DFT results

[a hydrogen-like model (on r²SCAN's band mass)] ordered In0.5Al0.5N (Pna21, No. 33), hydrogen in an interstitial position (H_i) (remark: a hydrogen-like estimate): defect's donor level, below the conduction-band bottom = 0.03 eV, defect's deepest level, from the nearer band edge = 0.03 eV
[r²SCAN+rVV10] ThSc2Co (Pnma, No. 62): density = 7.11 g/cm³, energy above competing phases = 14 meV/atom, cohesive energy = 5.07 eV/atom, states at Fermi level = 1.06 per eV per atom
[HSE06] K2PdC2 (P-3m1, No. 164): calculated band gap = 2.29 eV; vs measured: optical gap 2.55 eV (at the absorption edge's inflection point, at an unstated temperature, by diffuse reflectance, on a powder)
[r2SCAN] orthorhombic distrontium silicide: density = 3.37 g/cm³, energy above competing phases = -35 meV/atom, cohesive energy = 3.22 eV/atom
[r2SCAN] TlNi3S3 (31-40) (P63/m, No. 176), without spin polarization (remark: perhaps lowered by a distortion): surface energy = 0.18 J/m²
[r²SCAN+U] Mn4Ta2O9 (P-3c1, No. 165): calculated least direct gap = 3.14 eV, calculated band gap with spin-orbit coupling = 3.11 eV; vs measured: band gap 3.5 eV (powder, UV-vis diffuse reflectance)
[r2SCAN] Ca3Mg4Au4 (Immm, No. 71): magnetic moment = 0.00 μB per atom
[the study of a defect (r²SCAN, against HSE06's band edges)] Al2O3 (Pbcn), Ti on Al's site: defect's formation energy in mid-gap, under the growth that favours it = 0.83 eV
[r2SCAN] Sr23Hf4SnO32 (Cmmm, No. 65): shear modulus = 58 GPa, Young's modulus = 144 GPa
[r2SCAN] ordered YMg0.75Zn0.25 (P4/mmm, No. 123): formation energy = -0.18 eV per atom
[a learned potential, on slabs that it relaxed and DFT didn't] Sr6ZrO8 (Fm-3m): mean surface energy of the equilibrium shape, from slabs that a learned potential relaxed and DFT didn't = 0.74 J/m², share of the equilibrium shape on its main form of face, from slabs that a learned potential relaxed and DFT didn't = 100 %, flatness of the equilibrium shape, from slabs that a learned potential relaxed and DFT didn't = 1, elongation of the equilibrium shape, from slabs that a learned potential relaxed and DFT didn't = 1, sphericity of the equilibrium shape, from slabs that a learned potential relaxed and DFT didn't = 0.806
[r2SCAN] NdNi2Al3 (P6/mmm), neutral Ni vacancy (remark: 4f moments left out): change of the net moment by a vacancy = 0.00 μB
[r²SCAN+rVV10] Ba2HfS4 (I4/mmm, No. 139), neutral sulfur vacancy (V_S), μ_S at the S-rich limit: formation energy = 2.53 eV
[r2SCAN] InNb2O6 (C2/m): formation energy = -2.51 eV per atom
[r²SCAN+rVV10] Ca3VN3 (Cmcm, No. 63): magnetic moment = 0.00 μB per atom
[r²SCANh] SrMg7Zn8Si16As32 (I-4, No. 82): calculated band gap with spin-orbit coupling = 1.84 eV, density = 4.15 g/cm³, energy above competing phases = 47 meV/atom